We ran EAM (force field) on the (010) surface of TiW$_4$ (space group Fmmm, No. 69) (4.5 Å thick film) and found that its γ$_{surf}$ is 2.29 J/m2.
We ran PBEsol on neutral V$_{N}$ in TaN (space group P$\bar{6}$2m, No. 189) (Ta-rich limit, 36-atom supercell) and found that its E$_{form}$ is 0.95 eV.
When the (11$\bar{2}$0) surface of Si$_9$C (space group R3m, No. 160) (3.7 Å thick film) is calculated with r2SCAN (remark: doubtful: it includes the strain energy of another functional's geometry), the γ$_{surf}$ is 0.95 J/m2.
We ran MACE-MPA-0 (machine-learned potential) on C substituting for N (site 6 of 8) in GeSi5N8 (space group Pm) (1 in 24) and found that its substitution energy is 2.68 eV.
When orthorhombic tridymite (SiO2) (space group C2221) is calculated with PET-OMat-S (machine-learned potential), the volume is 15.6 Å^3/atom. When SiO2 (C2221) is measured, the volume is 15.08 Å³/atom (diffraction).
When AuCuSn$_2$ (space group P312, No. 149) is calculated with r2SCAN, the length of lattice vector a is 7.358 Å, the unit-cell parameter c is 5.327 Å, the D$_{calc}$ is 9.931 g/cc, the mean NN distance is 2.668 Å and the shortest interatomic distance d$_{min}$ is 2.663 Å.
We ran rev-vdW-DF2 on Zn substituting for Al in LuAl3 (space group P63/mmc) (1 in 18) and found that its density of electronic states g(E) within roughly 0.4 eV on either side of the Fermi level is 0.366 states/eV per atom.
When MgGeO$_2$ (space group P2$_1$/m, No. 11) is calculated with PBE, the ε$_s$ is 10.6.
When TiMoN (space group I41md) is calculated with r2SCAN, the density of electronic states g(E) within roughly 0.2 eV on either side of the Fermi level is 0.770 states/eV per atom.
We ran PBEsol on neutral Ge$_{Si}$ (site 1 of 2) in ordered Sn$_{0.2}$Si$_{0.3}$Ge$_{0.5}$ (space group Cm, No. 8) (30-atom supercell, elemental reference states) and found that its E$_{form}$ is -0.03 eV.
When Si substituting for Sb (3-fold site) in Sb2SSeI2 (space group Pmn21) (1 in 8) is calculated with r2SCAN+D3(BJ) (remark: doubtful: it includes the strain energy of another functional's geometry), the substitution energy is 0.87 eV.
When In$_5$AlN$_6$ (space group P2/m, No. 10) is calculated with PBEsol, the volume is 11.9 Å^3/atom.
We ran rev-vdW-DF2 on a sheet of MgGeSi$_2$O$_6$ (space group R3, No. 146) (1 layer thick) (remark: doubtful) and found that its calculated minimum direct band gap is 3.453 eV.
We ran vdW-DF-C09 on neutral Mo$_{Ta}$ in TaMoS$_4$ (space group P$\bar{6}$m2, No. 187) (24-atom supercell, elemental reference states) (remark: doubtful: it includes the strain energy of another functional's geometry) and found that its E$_{form}$ is 0.37 eV.
When the (100) surface of YPtGa$_3$ (space group I$\bar{4}$m2, No. 119) (8.1 Å thick film) is calculated with PBEsol, the WF is 4.17 eV.
We ran PBEsol on O$_{N}$ (site 6 of 6) in Hf$_2$Zr$_3$TiN$_6$ (space group P3m1, No. 156) (16.7% O substitution) and found that its length of lattice vector a is 3.162 Å, its unit-cell parameter c is 15.61 Å, its average bond length at the dopant site (6 nearest neighbors) is 2.309 Å and its ΔV$_{atom}$/V$_{atom}$ is 0.056 %.